Simulation summary

| Crystal | Symmetry | Case | Theory | Remark | Result | measured |
|---|---|---|---|---|---|---|
| TiAuIn | F-43m | - | evGW0@r2SCAN | - | calculated minimum direct band gap 1.429 eV | - |
| monoclinic Ga3BN2P2 | Pm | - | DFT-PBEsol | without LO-TO splitting | highest Γ-point phonon frequency 842 cm⁻¹ | - |
| monoclinic Cd2LiNaI6 | Cm | - | DFT-r2SCAN | - | V/N 38.5 Å3/atom | - |
| tetragonal Zr8As3P | I4mm | - | DFT-PBEsol | - | aggregate compressional wave velocity VP 5.452 km/s; S-wave velocity of the polycrystalline material 2.822 km/s; Debye temperature (elastic) 353.0 K | - |
| tetragonal Cd2AgBO4 | I-42m | in the AgZn2BO4 lattice | DFT-PBEsol | - | lowest zone-center optical phonon frequency (negative if imaginary) -115.3 cm⁻¹ | - |
| Mg4Se3O | Pm-3m | - | PBEsol+D3 | doubtful: the cell and its end members may not have kept one structure | mixing enthalpy with respect to Fm-3m MgO and Fm-3m MgSe 360.6 meV per atom | - |
| rhombohedral InSbO3 | R3m | under 1.5 GPa | DFT-PBEsol | - | static k value 10.5 | - |
| cubic PdRuZr2 | Fm-3m | - | optB88-vdW | - | C44 46.65 GPa; Poisson's ratio (Voigt–Reuss–Hill average) 0.408; aggregate compressional wave velocity VP 4.813 km/s; S-wave velocity of the polycrystalline material 1.896 km/s; Debye temperature (elastic) 243.6 K | - |
| stannite copper manganese tin sulfide | - | - | r2SCAN+rVV10 | - | net spin moment 0.62 μB per atom | saturation moment per atom = 0.5875 μB (in a saturating field, 1.4 K, vibrating-sample magnetometry) |
| TaS2 | R-3m | -1.6% uniaxial strain along [1-100] | rVV10 | - | V/N 20.1 Å3/atom | unstrained TaS2 (Fmm2): volume = 35.06 Å³/atom (diffraction) |
| orthorhombic WScB2 | Amm2 | - | LDA (VWN) | - | calculated band gap Eg 0.00 eV | - |
| monoclinic In5GaP2Bi4 | C2 | - | vdW-DF2 | - | E_form -0.06 eV atom⁻¹ | - |
| tetragonal Rb2TeCl2Br4 | I4/m | - | PET-OMat-S (machine-learned potential) | - | V/N 37.0 Å3/atom | - |
| tetragonal Mg2BaSi2 | I4/mmm | - | DFT-r2SCAN | - | lattice constant a 4.654 angstrom; cell length c 11.01 angstrom; mass per unit volume 3.372 g cm⁻³; avg. NN distance rNN 2.802 angstrom | a = 4.65, c = 11.09 Å (diffraction) |
| monoclinic Bi2Mg2O7 | C2/m | - | DFT-PBEsol | - | E_form -1.40 eV atom⁻¹ | - |
| Ga2AlN2As | P3m1 | at 6 GPa | DFT (LDA) | - | V/N 13.4 Å3/atom | - |
| orthorhombic BaAsF | Cmcm | -2% isotropic strain within the (001) plane | r2SCAN+SOC | doubtful | DOS within ~0.2 eV of EF 0.158 states/eV per atom | - |
| CoCN2 | P63/mmc | - | DFT-PBEsol | - | DOS within ~0.4 eV of EF 0.433 states/eV per atom; Γ-point frequency of the computational cell's topmost phonon branch 1935 cm⁻¹ | - |
| cubic aluminum nitride | Fm-3m | -0.5% isotropic strain within the (001) plane | MEAM (force field) | - | V/N 8.5 Å3/atom | unstrained AlN (P63mc): volume = 10.43 Å³/atom (diffraction) |
| TiNbSiC | P-6m2 | - | DFT-HSE06 | - | V/N 13.1 Å3/atom | - |
| orthorhombic Hg3Se2Te | Imm2 | - | DFT-r2SCAN | without LO-TO splitting | highest Γ-point phonon frequency 169 cm⁻¹ | - |
| PdC2 | Pa-3 | - | DFT-PBEsol | - | V/N 9.9 Å3/atom | - |
| hexagonal BiTiTe2 | P-6m2 | - | DFT-HSE06 | - | DOS within ~0.2 eV of EF 0.236 states/eV per atom; spin polarisation near the Fermi level 42.61 %; largest local spin magnetic moment μ_spin 0.776 Bohr magnetons | - |
| monoclinic GaKSSe | C2/m | - | DFT-r2SCAN | - | CBM effective mass 0.96 m0 | - |
| hexagonal Ga3CuAgLa | P-6m2 | - | DFT (LDA) | doubtful: it includes the strain energy of another functional's geometry | E_form -0.39 eV atom⁻¹ | - |
| tetragonal GaHgCdAgTe4 | I-4 | - | DFT-r2SCAN | - | CBM effective mass 0.05 m0 | - |
| cubic GaMgNiRu | F-43m | - | rVV10 | without LO-TO splitting | highest Γ-point phonon frequency 318 cm⁻¹ | - |
| monoclinic GaIn2AsPSb | Cm | +1.12% [100]/[010] shear strain | PET-MAD-S 1.6 (machine-learned potential) | - | energy relative to the unstrained structure 0.213 meV per atom; shear stress τ 0.237 GPa | - |
| tetragonal silver gallium sulfide | - | -1.5% isotropic strain within the (001) plane | DFT-r2SCAN | - | energy relative to the unstrained structure 1.927 meV per atom; mean in-plane stress σ∥ (positive = tensile) -0.975 GPa | - |
| monoclinic AlIn2 | C2/m | - | DFT-r2SCAN | - | V/N 23.1 Å3/atom | - |
| orthorhombic Al4InSbAs4 | Imm2 | +1.5% isotropic strain within the (001) plane | DFT-PBEsol | - | energy relative to the unstrained structure 3.177 meV per atom; mean in-plane stress σ∥ (positive = tensile) 1.334 GPa | - |
| tetragonal ZnAl2Ba3 | P4/mmm | - | DFT-PBEsol | - | ρλ along the c-axis 22.18 10⁻¹⁶ Ω m² | - |